First-principles data

Formula, Space group, System, Method, Remark, Result, measured
TiV2C2, R-3m, "(11-20) surface, 10.3 Å film", DFT-PBEsol, -, DOS near E_F (about ±0.2 eV) 0.613 states/eV per atom, -
Y3Ge5, P-62c, "Lu substituting for Y, 1 in 12", DFT-HSE06, doubtful: it includes the strain energy of another functional's geometry, energy of substitution 0.38 eV, -
cubic V4AlS8, No. 216, -, DFT-r2SCAN, "doubtful: the cells may be in different spin or electronic states, so their differences needn't come from the stated change", cell length a 9.634 Å, a = 9.656 Å (X-ray powder diffraction)
C15 TiCo2, Fd-3m, "Zn substituting for Ti, 1 in 8", HSE12, -, DOS near E_F (about ±0.4 eV) 0.652 states/eV per atom, -
hexagonal Nb2Ni3Al, No. 194, -, optB88-vdW, -, DOS near E_F (about ±0.4 eV) 1.295 states/eV per atom, -
tetragonal Ag2CuPS4, No. 82, "Ge incorporated on the P sublattice (Ge_P), substitution level 1/4", vdW-DF2, -, energy of substitution -0.14 eV, -
orthorhombic BaZn2Sb2(010), No. 62, 9.0 Å thick layer, DFT-PBEsol, -, valence band maximum below the vacuum level 3.80 eV, -
cubic Ba2ZrCrO6, No. 225, -, HLE17, -, DOS near E_F (about ±0.4 eV) 0.437 states/eV per atom; degree of spin polarisation around E_F 87.19 %; maximum local spin moment 2.405 μB, -
orthorhombic EuIrSn2(001), No. 63, 3.7 Å thick layer, HISS, doubtful: it includes the strain energy of another functional's geometry, specific surface energy 1.13 J/m², -
hexagonal AuZn5, No. 189, -, HISS, -, DOS near E_F (about ±0.4 eV) 0.139 states/eV per atom, -
tetragonal KInTe2(100), No. 140, 12.8 Å thick layer, MGGAC, -, calculated bandgap 2.24 eV, -
tetragonal Zr2NbPt9, No. 123, "neutral C interstitial defect (C_i), supercell size: 24 atoms", DFT-r2SCAN, "doubtful: the average over energy may be far from the value at the Fermi level itself, and can even change the other way", DOS near E_F (about ±0.4 eV) 0.417 states/eV per atom, -
monoclinic La4SnSbSe2, No. 10, "neutral vacancy on the La sublattice (V_La) (next to 1 Sb, 3 Se and 2 Sn), supercell size: 32 atoms", DFT-r2SCAN, -, DOS near E_F (about ±0.4 eV) 0.345 states/eV per atom, -
Cd6S5Se, Cm, -, Stillinger-Weber (force field), -, V/N 25.3 Å^3/atom, -
Cu4MnSe4, I-42m, -, DFT-PBEsol, -, formation enthalpy -0.20 eV atom⁻¹, -
trigonal Sr3Al2SnO9, No. 164, "Si incorporated on the Al sublattice (Si_Al), 25% Si doping", OFR2, "doubtful: the average over energy may be far from the value at the Fermi level itself, and can even change the other way", DOS near E_F (about ±0.4 eV) 0.480 states/eV per atom, -